Sb2SeTe2 in R3m, -1% uniaxial strain along [11-20]; PBE+D3(BJ); atomic volume: 29.4 Å³ per atom; vs lab value: unstrained Sb2SeTe2 (R-3m): volume = 30.32 Å³/atom (302 K, diffraction)
YIn2N3 in P-3m1; PET-MAD-S 1.6 (machine-learned potential); atomic volume: 13.2 Å³ per atom
ZrTiSe4 in P-4m2; MACE-MPA-0 (machine-learned potential); atomic volume: 22.7 Å³ per atom; vs lab value: ZrTiSe4 (P2/m): volume = 23.13 Å³/atom (diffraction)
Ag2Li3F5 in I4/mmm, at 1.5 GPa; DFT-LDA; atomic volume: 9.8 Å³ per atom
ZrTi3O8 in C222, -1.5% uniaxial strain along [001]; DFT (PBEsol); atomic volume: 12.0 Å³ per atom
TiPtSi in Pnma; PET-OMAD-S (machine-learned potential); atomic volume: 14.5 Å³ per atom
GeSiN2O in Cm, +2% uniaxial strain along [010]; MACE-MPA-0 (machine-learned potential); atomic volume: 13.3 Å³ per atom
RbKRe4As4 in C2/m, +0.5% biaxial strain in the (010) plane; SevenNet-0 (machine-learned potential) (remark: doubtful: it relaxed to a cell whose proportions differ from the given one's by over 8%); atomic volume: 23.9 Å³ per atom
BaSrZr2O6 in Amm2; PET-OMat-S (machine-learned potential); atomic volume: 14.9 Å³ per atom
calcite-type VBO3 in R-3c, -2.4% biaxial strain in the (0001) plane; PET-OMat-S (machine-learned potential); atomic volume: 9.2 Å³ per atom; vs lab value: unstrained VBO3 (R-3c): volume = 8.64 Å³/atom (diffraction)
rock-salt ZrN in Fm-3m, -1% uniaxial strain along [110]; PET-OMAD-S (machine-learned potential); atomic volume: 11.7 Å³ per atom; vs lab value: unstrained ZrN (Fm-3m): volume = 11.99 Å³/atom (diffraction)
Ti5C2N3 in I4/mmm, +3% uniaxial strain along [001]; PET-OMat-S (machine-learned potential); atomic volume: 10.0 Å³ per atom
PtSi2C2Sn in Imm2, +2% uniaxial strain along [100]; DFT (PBE); atomic volume: 14.6 Å³ per atom
Ni3WO6 in R3; PET-OMat-S (machine-learned potential); atomic volume: 10.7 Å³ per atom
CdZnO2 in P3m1, -0.75% biaxial strain in the (0001) plane; PET-OMAD-S (machine-learned potential); atomic volume: 13.7 Å³ per atom
Hf3WC4 in Pm-3m; DFT (PBE); atomic volume: 11.9 Å³ per atom
B2 RuAl in Pm-3m; DFT-LDA; atomic volume: 13.0 Å³ per atom; vs lab value: volume = 13.39 Å³/atom (diffraction)
Cu3Au-type ScPt3; DFT (PBE); atomic volume: 16.1 Å³ per atom; vs lab value: volume = 15.45 Å³/atom (diffraction)
HfZrW2Mo2 in Imm2, +2.25% biaxial strain in the (001) plane; vdW-DF-C09; atomic volume: 18.3 Å³ per atom
Ru2PdNiSi4 in Pm; MACE-MPA-0 (machine-learned potential); atomic volume: 13.7 Å³ per atom
tetragonal LaC2 in I4/mmm, +1.6% uniaxial strain along [001]; DFT (PBEsol); atomic volume: 16.7 Å³ per atom; vs lab value: unstrained LaC2 (I4/mmm): volume = 16.95 Å³/atom (diffraction)
Ba2GdHg10Zn in Immm; PBE+U; atomic volume: 27.9 Å³ per atom
Zr3Si3N8 in R3; r2SCAN meta-GGA; atomic volume: 11.8 Å³ per atom
LiGe in Immm; PET-OMat-S (machine-learned potential); atomic volume: 20.1 Å³ per atom; vs lab value: LiGe (I41/a): volume = 17.23 Å³/atom (293 K, diffraction)
YCrGe3 in P63/mmc, no spin; DFT (PBEsol); atomic volume: 17.2 Å³ per atom
GeSiO4 in P-6m2; SevenNet-0 (machine-learned potential); atomic volume: 19.1 Å³ per atom
Si2GeO6 in C222, +1% uniaxial strain along [100]; DFT (PBEsol); atomic volume: 14.7 Å³ per atom
GeSi7C8 in P3m1; GFN1-xTB (tight binding); atomic volume: 11.4 Å³ per atom
LuNi2B2C in I4/mmm, at 4 GPa; DFT (PBE); atomic volume: 10.4 Å³ per atom
rhombohedral BaTiO3 in R3m, -2% uniaxial strain along [0001]; rigid-ion Morse (force field) (remark: doubtful); atomic volume: 12.7 Å³ per atom; vs lab value: unstrained BaTiO3 (R3m): volume = 12.85 Å³/atom (diffraction)
Zn2SSe in P-4m2, -0.75% biaxial strain in the (110) plane; Stillinger-Weber (force field); atomic volume: 21.3 Å³ per atom
CoPd2Au2Cu in Pm, +1% biaxial strain in the (001) plane; EAM (force field); atomic volume: 14.7 Å³ per atom